DFT results

PBEsol predicts that Al2InP3 [P6_322] (-2.4% isotropic strain within the (10-10) plane) (remark: without LO-TO splitting) has a highest optical phonon frequency at Γ of 369 cm^-1.
vdW-DF3-opt1 gives PbNbNO2 [I4cm] a mean atomic volume of 13.6 Å^3/atom.
PBEsol gives Cd3ZnS2Te2 [R3m] a c44 of 14.18 GPa, a Poisson's ratio ν_H in the Hill approximation of 0.349, a polycrystalline longitudinal sound velocity of 3.712 km/s, a v_t (polycrystal) of 1.787 km/s and a Debye temperature Θ_D from the average sound velocity of 197.8 K.
PBEsol gives KTlS [P3m1] a Debye temperature Θ_D from the average sound velocity of 139.6 K.
r2SCAN gives K3H2F [P-3m1] a mean atomic volume of 21.0 Å^3/atom.
LDA predicts that AlN [F-43m] has a mean atomic volume of 10.2 Å^3/atom. Experiment gives AlN (P63mc) a volume of 10.43 Å³/atom (diffraction).
HSE06 predicts that BaGeAs2O8 [C2/m] has an average Ge-site bond length (6 nearest neighbors) of 1.879 Å.
r²SCAN-L gives Nb5Cr [Cmmm] (-3.6% isotropic strain within the (010) plane) (remark: doubtful: the average over energy may be far from the value at the Fermi level itself, and can even change the other way) an electronic DOS in a window of about ±0.2 eV centered on the Fermi energy of 1.264 states/eV per atom.
r²SCAN+D3(BJ) predicts that Sr2AuSb [P4/mmm] has an electronic DOS in a window of about ±0.2 eV centered on the Fermi energy of 0.286 states/eV per atom and an average Fermi velocity of 6.549 10⁵ m/s.
rVV10 gives YHAt2 [P6_3/mmc] a bulk modulus B_0 of 29 GPa.
PBEsol+D4 gives RbMgH2F [P4/mmm] (+0.75% [110] uniaxial strain) a softest optical mode frequency at q = 0 (negative if unstable) of 157.0 cm^-1, a mean high-frequency relative permittivity of 3.148 and a static refractive index n(0) averaged over directions of 1.774.
rVV10 predicts that Ca2AsPS6 [R3] (-1% biaxial strain in the (0001) plane) has a mean atomic volume of 24.1 Å^3/atom.
PET-MAD-S 1.6 (machine-learned potential) predicts that V2Ag [Fmmm] (remark: without LO-TO splitting) has a highest optical phonon frequency at Γ of 316 cm^-1.
PBEsol predicts that MgCdTe2 [Pmn21] has a mean atomic volume of 33.8 Å^3/atom.
PBEsol predicts that Ga2SeTe2 [Imm2] (+2% isotropic strain within the (001) plane) (remark: without LO-TO splitting) has a highest optical phonon frequency at Γ of 255 cm^-1.
LDA predicts that Mg2Cu3S4Te [R3m] (-3% [0001] uniaxial strain) has a calculated band-gap energy of 0.00 eV.
r2SCAN gives ZnGa2Te4 [P-42m] (on the lattice of ZnAl2Te4) a calculated minimum direct band gap of 1.055 eV. Experiment gives unstrained ZnGa2Te4 (defect chalcopyrite, I-4) a band gap of 1.35 eV (298 K).
rVV10 predicts that In2Br4ICl [Cm] (same cell size and shape as Sc2Br4ICl) (remark: without LO-TO splitting) has a highest optical phonon frequency at Γ of 226 cm^-1.
LDA predicts that GaAl3N4 [R3m] (+2% equibiaxial strain in (0001), other strain components zero) has a calculated band-gap energy of 2.96 eV. When Al0.75Ga0.25N (alloy, wurtzite, P63mc) is measured, the band gap is 5.25 eV (film, 300 K, deep-UV photoluminescence).
r2SCAN gives Zr4Nb4SiGe3 [I4mm] a theoretical density of 7.319 g/cm³, an average distance from each atom to its closest neighbor of 2.761 Å, a unit-cell edge length a of 5.436 Å, a lattice parameter c of 15.09 Å and an average Nb-site bond length (8 nearest neighbors) of 2.738 Å.
r2SCAN predicts that Co2Pt8ZnCd [I4/mmm] has a softest optical mode frequency at q = 0 (negative if unstable) of -73.80 cm^-1.
r2SCAN gives InAl3P2As2 [R3m] (+2% biaxial strain in the (0001) plane) (remark: without LO-TO splitting) a highest optical phonon frequency at Γ of 447 cm^-1.
HSEsol predicts that ScTaTi2P2 [I4mm] has a calculated band-gap energy of 0.00 eV.
PET-OMAD-S (machine-learned potential) predicts that SrAgP [P-6m2] has a ΔE_f of -0.75 eV atom⁻¹.